With Boltzmann equation in r²SCAN, we obtain for Sr2La2O5 (Cmce) a r2SCAN BTE coherent share of κ_lat at 300 K of 25.07 %, a r2SCAN Boltzmann-transport lattice thermal conductivity anisotropy (highest/lowest direction) at 300 K of 1.22, a smallest principal value of the lattice thermal conductivity tensor at 300 K from the Boltzmann transport equation with r²SCAN of 1.88 W/(m·K), a mode-averaged phonon linewidth normalized by frequency at 300 K with the r2SCAN meta-GGA of 4.7 % and an orientation-averaged phonon thermal conductivity at 300 K from r²SCAN Boltzmann transport calculations of 2.15 W/(m·K).

With r2SCAN, we obtain for ZnTi3N2 (P63/mmc, hexagonal) a shear modulus of 117 GPa and an elastic modulus of 287 GPa.

With G0W0@r²SCAN, we obtain for BaPb2Bi2 (R-3m) an inelastic mean free path of electrons at 5 eV from one-shot GW of 1.5 nm, a G0W0 quasiparticle lifetime of holes 2 eV below the Fermi level of 18.5 fs and a G0W0 hole inelastic mean free path at 2 eV of 7.4 nm.

With r2SCAN, we obtain for Sc6IrO12 (R-3, rhombohedral) a magnetization M of 0.00 μ_B/atom.

With HSE06 with spin-orbit coupling where it matters, over all directions, we obtain for Ba3La4O9 (R3, rhombohedral) (carriers: electrons) an electron effective mass m* of 0.59 mₑ.

Calculations on germanium oxide (Fdd2, orthorhombic) with HSE06 yield a calculated direct band gap of 5.48 eV. In the lab, GeO2 (rutile, P42/mnm) shows a band gap of 4.6 eV.

With r2SCAN, we obtain for CuAlTeSe (Cc, monoclinic) a largest principal value of the r2SCAN BTE lattice thermal conductivity tensor at 300 K of 7.15 W/(m·K).

With r2SCAN, we obtain for MnNi15Zn4 (P4/mmm, tetragonal) a crystal density of 9.01 g/cm3, an energy above the convex hull of competing phases of 19 meV/atom, a cohesive energy of 4.07 eV per atom and a DOS at E_F of 0.65 per eV per atom.

Calculations on Ag2CdSnSe2S2 (C2, monoclinic) with HSE06 yield a calculated direct band gap of 1.00 eV.

Calculations on the dizirconium silicide (312) surface (I4/mcm, tetragonal) with r²SCAN+rVV10 yield a surface energy of 2.35 J/m2.

Calculations on Ca2NiSi (Pnma) with r2SCAN yield a daylight transmittance at a film thickness of 10 nm of 44 %, a quasi-static Q_LSPR (−ε_1/ε_2) at 633 nm of 0.00, a 633 nm reflectivity of 37 %, a variation of reflectance R with polarisation at 633 nm of 5 points, an average interband ε_2 from 800 to 2500 nm of 21.9 and a volume-normalized absorption cross-section of a small spherical particle in water, averaged over λ = 700–1350 nm of 7.0 μm² per μm³.

Calculations on the Co5B2P (001) surface (I4/mcm, tetragonal) with r2SCAN yield a surface energy of 1.81 J/m2.

With r²SCAN+rVV10, we obtain for pyrochlore calcium pyroantimonate a calculated energy gap of 0.65 eV. When Ca2Sb2O7 (weberite, Imma) is measured, the band gap is 3.9 eV.

Calculations on ordered AgAlTe0.5Se1.5 (C2, monoclinic) with r²SCAN with independent particles and HSE06's gap, where absorption reaches 1 per μm yield a photon energy at α = 1 × 10⁴ cm⁻¹ of 2.38 eV.

With HSE06, we obtain for RhSbTe (P213, cubic) a calculated energy gap of 0.76 eV.

With r²SCAN+rVV10, we obtain for the (20-21) surface of Fe2Zn (P-3m1) a surface energy of 2.24 J/m2.

Calculations on MgZn2Se3 (Cmc21, orthorhombic) (temperature: 300, grain: 20) with Boltzmann equation in r²SCAN yield an orientation-averaged phonon thermal conductivity at 300 K from r²SCAN Boltzmann transport calculations of 12.35 W/(m·K), a smallest principal value of the lattice thermal conductivity tensor at 300 K from the Boltzmann transport equation with r²SCAN of 11.34 W/(m·K), a r2SCAN Boltzmann-transport lattice thermal conductivity anisotropy (highest/lowest direction) at 300 K of 1.18, a mean relative phonon linewidth at 300 K (BTE, r2SCAN) of 0.90 %, a r2SCAN BTE coherent share of κ_lat at 300 K of 1.00 % and a mean phonon thermal conductivity κ_ph at 300 K and 20 nm grain size calculated with the r2SCAN functional of 2.66 W/(m·K). When MgZn2Se3 (alloy, P63mc) is measured, the thermal conductivity is 2.287 W/(m K) (295 K, photopyroelectric calorimetry).

Calculations on wolframite-type ScTaO4 (P2/c) with Boltzmann equation in r²SCAN yield a r2SCAN BTE coherent share of κ_lat at 300 K of 4.09 %, a r2SCAN Boltzmann-transport lattice thermal conductivity anisotropy (highest/lowest direction) at 300 K of 1.76, a smallest principal value of the lattice thermal conductivity tensor at 300 K from the Boltzmann transport equation with r²SCAN of 6.75 W/(m·K), a mean relative phonon linewidth at 300 K (BTE, r2SCAN) of 1.58 %, an orientation-averaged phonon thermal conductivity at 300 K from r²SCAN Boltzmann transport calculations of 9.44 W/(m·K) and a mean phonon thermal conductivity κ_ph at 300 K and 20 nm grain size calculated with the r2SCAN functional of 4.03 W/(m·K).

With r²SCAN+rVV10, we obtain for Ag2BeSiS4 (Pc, monoclinic) a crystal density of 4.17 g/cm3, an energy above the convex hull of competing phases of 7 meV/atom and a cohesive energy of 4.07 eV per atom.

With r²SCAN+rVV10, we obtain for the Mg2Ni2Sn (101) surface (Immm, orthorhombic) (treated as non-magnetic) a surface energy of 1.17 J/m2.

With PBEsol, we obtain for CsCl-type rhodium aluminide an electrical resistivity at 300 K of 4.4 micro-ohm cm.

Calculations on melilite-type La2Be2GeO7 with r2SCAN yield a bulk modulus K of 152 GPa.

Calculations on antimony selenide iodide (Pnma, orthorhombic) with AMSET (on r²SCAN's bands) yield an electron mobility in the photodiode of 34.8 cm²/(V s) and a hole mobility in the photodiode of 6.3 cm²/(V s).

With HSE06, we obtain for Sc3MoN4 (P-1, triclinic) a calculated energy gap of 0.28 eV.